Simulation summary

CHGNet 0.3.0 (machine-learned potential) run on Co2Mn13 (C2/m), at 5 GPa finished: volume = 10 Å³ per atom
DFT (r2SCAN) run on CoNiAl12 (P-1) finished: volume = 15 Å³ per atom
vdW-DF2 run on C15H15N3O2 (P-1), at 4 GPa finished: volume = 8 Å³ per atom; vs measured: C15H15N3O2 (P-1) at ambient pressure: volume 9.46 Å³/atom (120 K, diffraction)
LAK run on SnIn2ZnN4 (Pm) finished: volume = 15 Å³ per atom
Tersoff (force field) run on ordered Si0.5Ge0.5 (R3m) finished: volume = 21 Å³ per atom
DFT (PBEsol) run on Sc2Mg2O5 (P63/mmc) finished: volume = 12 Å³ per atom
r2SCAN+SOC run on Mg3Zn4Si2 (P-62m) finished: volume = 17 Å³ per atom
DFT (PBEsol) run on ordered Pt2AgIn0.5Ga0.5 (P4/mmm), under biaxial strain of -2% in the (001) plane finished: volume = 16 Å³ per atom
MS2 run on pyrite-type GeN2 (Pa-3) finished: volume = 9 Å³ per atom
PET-MAD-S 1.6 (machine-learned potential) run on TaHf2B6 (P6/mmm) finished: volume = 10 Å³ per atom
MS0 run on HfRu2Ge2 (I4/mmm) finished: volume = 16 Å³ per atom
DFT (r2SCAN) run on Mn2SiSe4 (I-42m) (remark: doubtful: it relaxed to a cell whose proportions differ from the given one's by over 8%) finished: volume = 26 Å³ per atom
r2SCAN+rVV10 run on PdTaTe4 (Cm) finished: volume = 27 Å³ per atom
DFT (r2SCAN) run on ordered Cd0.375Zn0.625S0.5Se0.5 (P3m1), at 4 GPa finished: volume = 22 Å³ per atom
DFT (r2SCAN) run on TiNiAgAl (F-43m) finished: volume = 14 Å³ per atom
SevenNet-l3i5 (machine-learned potential) run on Pd2SrGeP (I4mm) finished: volume = 19 Å³ per atom
rev-vdW-DF2 run on La2S2Te (R3m) finished: volume = 32 Å³ per atom
HISS run on Ni2In-type NiMnSi, at 3 GPa (remark: doubtful) finished: volume = 12 Å³ per atom
SevenNet-0 (machine-learned potential) run on InSc2N (R-3m) finished: volume = 17 Å³ per atom
DFT (r2SCAN) run on InPd4Ni (Cmmm), at 3 GPa finished: volume = 15 Å³ per atom
DFT (r2SCAN) run on Bi2SrS4 (Cmcm) finished: volume = 26 Å³ per atom
DFT (r2SCAN) run on GaIn5N5As (Cm), under biaxial strain of +2% in the (001) plane finished: volume = 17 Å³ per atom
PET-MAD-S 1.6 (machine-learned potential) run on MAX-phase GaTa2C, under biaxial strain of +1% in the (0001) plane finished: volume = 14 Å³ per atom
r2SCAN+D3(BJ) run on C7H4Br2O (P21) finished: volume = 13 Å³ per atom
r2SCAN0 run on rubidium tribromide (R-3m) finished: volume = 52 Å³ per atom
DFT (r2SCAN) run on SbF3 (P63/mmc) finished: volume = 12 Å³ per atom; vs measured: SbF3 (Ama2): volume 16.76 Å³/atom (diffraction)
vdW-DF3-opt1 run on SrSb4O6Br2 (I4/mmm) finished: volume = 18 Å³ per atom
r2SCAN+D3(BJ) run on ZrBr2Cl (Amm2) finished: volume = 30 Å³ per atom
MACE-MPA-0 (machine-learned potential) run on Nb2Ag2MgBaO8 (P-3) finished: volume = 15 Å³ per atom
MACE-MPA-0 (machine-learned potential) run on monoclinic niobium ditelluride (C2/m), under biaxial strain of +4.5% in the (010) plane finished: volume = 30 Å³ per atom; vs measured: unstrained NbTe2 (C2/m): volume 26.20 Å³/atom (diffraction)
CHGNet 0.3.0+D3(BJ) (machine-learned potential) run on phosphine (Ama2) finished: volume = 11 Å³ per atom
DFT (r2SCAN) run on GeSn6C (R3m) finished: volume = 30 Å³ per atom